1. monoclinic CSi4 [C2/m]: GGA-PBEsol incompressibility 117 GPa
2. W [Im-3m]: GGA-PBE incompressibility 304 GPa [experimental value: bulk modulus 300 GPa (single crystal, from single-crystal elastic constants)]
3. cubic intermetallic MnFePt6 [Fm-3m]: PET-OMat-S (machine-learned potential) incompressibility 204 GPa
4. trigonal YScGaN3 (yttrium scandium gallium nitride) [P3m1]: GGA-PBEsol incompressibility 195 GPa
5. Pb3SSeTe [P3m1]: LDA incompressibility 59 GPa
6. tetragonal LaOBiTe2 [P4/nmm]: r2SCAN+rVV10 incompressibility 54 GPa
7. tetragonal Rb2LiInCl6 (rubidium lithium indium chloride) [P4/mmm], in the Cs2LiInCl6 lattice: GGA-PBEsol incompressibility 18 GPa
8. Hg2STe [P3m1]: r²SCAN incompressibility 46 GPa
9. HfVSi [F-43m]: PET-OMat-S (machine-learned potential) incompressibility 80 GPa
10. cubic SiPb [F-43m]: GGA-PBEsol incompressibility 47 GPa
11. CoPtCu [P3m1]: MACE-MPA-0 (machine-learned potential) incompressibility 184 GPa
12. trigonal Zn4S3Se [P3m1]: GGA-PBEsol incompressibility 75 GPa
13. orthorhombic Ca2AuGe (calcium gold germanide) [Amm2]: PET-OMat-S (machine-learned potential) incompressibility 44 GPa
14. trigonal SnSeTe [P3m1]: rev-vdW-DF2 incompressibility 48 GPa
15. orthorhombic intermetallic Ti2W5 [Fmmm]: PET-MAD-S 1.6 (machine-learned potential) incompressibility 193 GPa
16. triclinic Se3As2S11 [P-1]: PET-OMat-S+D3(BJ) (machine-learned potential) incompressibility 22 GPa
17. B2 AuZn [Pm-3m]: LDA incompressibility 163 GPa [experimental value: bulk modulus 138.4 GPa (single crystal, from measured elastic constants)]
18. tetragonal MgGeAs2 (magnesium germanium arsenide) [I-42d], in the MgSiAs2 lattice: GGA-PBEsol incompressibility 70 GPa
19. hexagonal ZrVN2 (zirconium vanadium nitride) [P-6m2]: PET-OMAD-S (machine-learned potential) incompressibility 224 GPa
20. hexagonal InNbC2 (indium niobium carbide) [P63mc]: PET-OMat-S+D3(BJ) (machine-learned potential) incompressibility 143 GPa
21. rhombohedral Hg6SSe5 [R3]: SevenNet-l3i5 (machine-learned potential) incompressibility 43 GPa
22. trigonal MgCdZn2S4 (magnesium cadmium zinc sulfide) [P3m1]: MACE-MPA-0 (machine-learned potential) incompressibility 59 GPa
23. monoclinic W3Ru3P2 (tungsten ruthenium phosphide) [Pm]: PET-OMat-S (machine-learned potential) incompressibility 236 GPa
24. R8 silicon [R-3]: PET-OMAD-S (machine-learned potential) incompressibility 82 GPa [experimental value: bulk modulus 108 GPa (Si-XII (r8), pressure derivative fixed at 5, compression)]
25. trigonal SnSi3 (tin silicide) [P3m1]: GFN1-xTB (tight binding) incompressibility 74 GPa
26. trigonal GaAlNP [P3m1]: SevenNet-0 (machine-learned potential) incompressibility 63 GPa
27. monoclinic YLuTaNbO8 [P2]: MACE-MPA-0 (machine-learned potential) incompressibility 126 GPa
28. rock-salt zirconium nitride [Fm-3m]: LDA incompressibility 285 GPa [experimental value: bulk modulus 216 GPa (single crystal, from measured single-crystal elastic constants)]
29. cubic intermetallic NiNbMo2 [Fm-3m], in the TiNbMo2 lattice: r²SCAN incompressibility 156 GPa
30. hexagonal intermetallic HfTaNi6 [P-6m2]: MACE-MPA-0 (machine-learned potential) incompressibility 205 GPa
31. Ag3AuCu2Sn2 [Pm]: PET-MAD-S 1.6 (machine-learned potential) incompressibility 92 GPa
32. trigonal VS2 (vanadium disulfide) [P-3m1]: vdW-DF-C09 incompressibility 57 GPa